Computed values

- SmTaO4 in P2/c: PBEsol unit-cell edge length a 5.182 angstrom, length of lattice vector b 5.515 angstrom, c-axis length 5.354 angstrom [experimental value: a = 5.207, b = 5.554, c = 5.395 Å (X-ray diffraction, on the paper's own axes)]
- CuCoS₂ in P2₁/m: SevenNet-0 (machine-learned potential) Debye characteristic temperature from elastic data 278.1 K
- PtPdTe₃S, Au_Pt center in a sheet, sublattice concentration 1/4: HSE12s average DOS within approximately ±0.4 eV of the Fermi level 0.333 states/eV per atom
- IrAlO₄ in Cmmm: OFR2 average DOS within approximately ±0.4 eV of the Fermi level 0.457 states/eV per atom
- ZrTiPt₁₀ in C2/m: PET-OMat-S (machine-learned potential) average volume per atom 15.9 Å³ per atom
- K6AsBi in P-6m2: SCAN+rVV10 computed energy band gap 0.37 eV
- Hf₂Se₃Te in C2/m, Sb_Te center, sublattice concentration 1/4: MVS average DOS within approximately ±0.4 eV of the Fermi level 0.128 states/eV per atom
- (100) TaNb₅W₂ surface in I4/mmm, 11.4 Å slab: r²SCAN+SOC (remark: doubtful: it includes the strain energy of another functional's geometry) surface formation energy 2.55 J m⁻²